First-principles data

RbScCdF6 (P312)
functional: r²SCANh
volume: 18.7 Å³ per atom

tetragonal PbS2 (P4_2/mnm, No. 136)
functional: r²SCAN
volume: 26.7 Å³ per atom

orthorhombic Rh2Sn3Si (Fmm2, No. 42)
functional: PBEsol
elastic Debye temperature: 313.7 K

monoclinic Se2Te (C2, No. 5)
functional: DD-RSH-CAM
calculated smallest direct gap: 1.803 eV

B1 ZnO, shear strain of +3.6% between the [110] and [001] directions
functional: HSE06
calculated smallest direct gap: 3.717 eV
experimental value: unstrained ZnO (P63mc): band gap 3.37 eV (300 K)

cubic ZrRu3C (Pm-3m, No. 221)
functional: MACE-MPA-0 (machine-learned potential)
lowest optical phonon at the zone centre (negative if imaginary): 99.23 cm⁻¹

tetragonal ZrPt5Sb (P4/mmm, No. 123)
functional: AM05
formation energy: -0.71 eV per atom

CaAg4Sb2 (R-3m)
functional: HSE06
remark: without LO-TO splitting
highest zone-center phonon: 168 cm⁻¹

BeZnTe2 (Pmc21)
functional: r²SCAN
hole mass (harmonic mean over directions): 0.355 m_e

tetragonal In4GaP5 (I-4, No. 82), ε_[100] = -1.5%, uniaxial
functional: MACE-MPA-0 (machine-learned potential)
volume: 25.4 Å³ per atom

wurtzite-derived Zn3MoN4, under biaxial strain of -2% in the (001) plane
functional: r²SCAN+SOC
volume: 11.8 Å³ per atom
experimental value: unstrained Zn3MoN4 (Pmn21): volume 12.33 Å³/atom (295 K, diffraction)

cubic Sr3SbBr3 (Pm-3m, No. 221)
functional: LDA
hole mass (harmonic mean over directions): 0.308 m_e

trigonal Na2CdSe2 (P3m1, No. 156), at the lattice parameters of Na2CdS2
functional: HSE06
calculated smallest direct gap: 1.720 eV

CaLaCd2Si2 (Imm2)
functional: r²SCAN
density: 5.204 g/cm³
mean distance to the nearest neighbour: 2.815 Å
lattice constant a: 4.477 Å
lattice constant b: 16.97 Å
lattice constant c: 7.728 Å
mean distance from La to its 12 nearest neighbours: 3.345 Å

TaRu2Si (P4/mmm)
functional: BEEF-vdW
volume: 14.3 Å³ per atom

tetragonal Ag4I3Br (I-42m, No. 121)
functional: PBEsol
lowest optical phonon at the zone centre (negative if imaginary): 24.25 cm⁻¹

orthorhombic Cu2CdSnSe2Te2 (Fmm2, No. 42)
functional: rSCAN
calculated band gap: 0.00 eV

tetragonal RbLiMgSe2 (I-4m2, No. 119)
functional: vdW-DF-cx
hole mass (harmonic mean over directions): 1.083 m_e

tetragonal La3In2 (I4/mmm, No. 139)
functional: MS0
density of states within about 0.2 eV of the Fermi level: 1.239 states/eV per atom

orthorhombic TaTi2Ni6Al3 (Immm, No. 71)
functional: EAM (force field)
highest zone-centre vibration of the computed cell: 305.5 cm⁻¹
energy of mixing from TiNi2Al and TaNi2Al in the Fm-3m structure: -17.51 meV/atom

orthorhombic W2IrCu (Cmmm, No. 65)
functional: PET-MAD-S 1.6 (machine-learned potential)
formation energy: 0.11 eV per atom

monoclinic K2H2Se (C2/c, No. 15)
functional: PBEsol+SOC
remark: doubtful
electron effective mass: 0.59 electron masses

trigonal AuIn2SnBi (P3m1, No. 156)
functional: MACE-MPA-0 (machine-learned potential)
lowest optical phonon at the zone centre (negative if imaginary): 44.90 cm⁻¹

rhombohedral Sn5SSe3Te (R3m, No. 160), ε_[0001] = -0.75%, uniaxial
functional: HSE06
remark: doubtful: the k-points may have missed a band edge, or a crossing of bands
calculated smallest direct gap: 0.337 eV

SiGe (R-3m)
functional: PET-OMat-S (machine-learned potential)
volume: 22.0 Å³ per atom

monoclinic Na2SnZrS4 (P2/m, No. 10)
functional: SevenNet-l3i5 (machine-learned potential)
formation energy: -1.15 eV per atom

monoclinic AgCdAlTe3 (Cm, No. 8)
functional: PET-OMat-S+D3(BJ) (machine-learned potential)
formation energy: -0.28 eV per atom

tetragonal Ca4Pt2FeNiN2 (I4/mmm, No. 139), under biaxial strain of +1.6% in the (001) plane
functional: PBEsol
remark: without LO-TO splitting
highest zone-center phonon: 891 cm⁻¹

monoclinic Sc6As2PSe3 (C2/m, No. 12), ε_[100] = -1.2%, uniaxial
functional: r²SCAN
volume: 19.9 Å³ per atom

trigonal ZnHgTe2 (P3m1, No. 156), (11-20) biaxial strain, ε∥ = +3%, ε⊥ = 0
functional: M08-SO
calculated smallest direct gap: 1.826 eV

rhombohedral Sr2FeCuO6 (R-3, No. 148)
functional: rev-vdW-DF2
remark: doubtful: it includes the strain energy of another functional's geometry
formation energy: -1.91 eV per atom

orthorhombic K3VO4 (Imm2, No. 44)
functional: PBEsol
formation energy: -2.11 eV per atom